Simulation summary

Calculations on Tb2FeGa6 (Fm-3m) with r2SCAN, harmonic yield a frequency of the lowest-lying optic mode at the Brillouin-zone centre (r²SCAN, imaginary taken as negative) of 74 1/cm, a highest Γ-point phonon frequency without LO-TO splitting (r2SCAN) of 258 1/cm, a minimum r2SCAN phonon frequency at cell-doubling zone-boundary points (negative if imaginary) of 59 1/cm, a r²SCAN minimum phonon frequency (negative if imaginary, otherwise set to 0) of 0 1/cm, a highest r2SCAN phonon frequency of 272 1/cm and an average phonon frequency ⟨ω⟩ calculated with r2SCAN of 148 1/cm. With DD-RSH-CAM with spin-orbit coupling, we obtain for RbCdGeAs2 (P-1) a calculated E_g of 1.5 eV. Calculations on Na2Sn(BO3)2 (R-3) with derived from r2SCAN and from AFQMC on cohesion (with the RPA's size correction) yield an AFQMC cohesive energy density of 0.507 eV/Å³. With r2SCAN+DMFT at 600 K, we obtain for σ-Ni2P2O7 (P21/c) a DMFT fractional weight of one magnetic ion species in the states at the poorer gap edge of 56 %. Calculations on Sc2FeSi2 (C2/m) with r²SCAN yield a formation energy from the elements of -0.7 eV per atom. With r²SCAN, we obtain for Ra3Si4P6 (P21/m) a shear modulus of 34 GPa and an E of 83.9 GPa. With r2SCAN+rVV10, we obtain for Cd2ZnSe3 (Imm2) a shear modulus of 18 GPa and an E of 50 GPa. Calculations on Ba3Sb2O8 (R-3m) with r²SCAN yield a V/N of 18 Å³ per atom. With r²SCAN, we obtain for B2 thorium monoantimonide a formation energy from the elements of -0.9 eV per atom. Calculations on the AlB2-type magnesium diboride(10-11) surface with r²SCAN yield a specific surface energy of 1.9 J m⁻². Experiment gives As4S4 (P21/c) a band gap of 2.4 eV (single crystal, photoconductivity threshold). Calculations on realgar (As4S4) (P21/c) with DD-r2SCANH with spin-orbit coupling yield a calculated E_g of 2.9 eV. Calculations on the (0001) surface of Zr4PbC3 (R-3m) with r²SCAN yield a specific surface energy of 1.5 J m⁻². Calculations on FeCo7 (Im-3m) with r²SCAN yield a magnetization M of 2.0 μB/atom. Calculations on CaMg2Bi2 (P-3m1) with r²SCAN yield a calculated E_g^dir of 1.14 eV. As measured, ZnP2 (P43212) has a density of 3.51 g/cm³ (tetragonal). With r²SCAN, we obtain for alpha-ZnP2 (P43212) a ρ of 3.59 g/cm^3, a decomposition energy ΔE_d (compound minus competing phases) of -122 meV/atom and an E_coh of 3.08 eV per atom. With r2SCANh, we obtain for LiCaFeF6 (P-31c) a V/N of 12 Å³ per atom.